HfNbZnIn (P4mm) was studied in HSE03, where its cell volume per atom equals 19 Å³/atom.
NbTiFe (Imma) was studied in DFT-PBEsol, where its cell volume per atom equals 14 Å³/atom.
Nb6Mo (C2/m) was studied in DFT-r2SCAN, where its cell volume per atom equals 18 Å³/atom.
In experiments on unstrained TaS2 (Fmm2), the volume is 35.06 Å³/atom (diffraction). 3R-tantalum disulphide (R3m, No. 160) (-2% biaxial strain in the (0001) plane) was studied in rVV10, where its cell volume per atom equals 19 Å³/atom.
TiNi4Ga (C2/m, No. 12) was studied in PET-OMat-S (machine-learned potential), where its cell volume per atom equals 12 Å³/atom.
Within DFT-r2SCAN, MnNi7 (Fm-3m, No. 225) is found to have a cell volume per atom of 11 Å³/atom.
In experiments on RbH (Fm-3m), the volume is 27.35 Å³/atom (298 K, diffraction). rubidium hydride (R3m, No. 160) was studied in TPSS, where its cell volume per atom equals 27 Å³/atom.
In5As2Sb3 (R3m, No. 160) (+1.5% biaxial strain in the (11-20) plane) was studied in PET-OMAD-S (machine-learned potential), where its cell volume per atom equals 33 Å³/atom.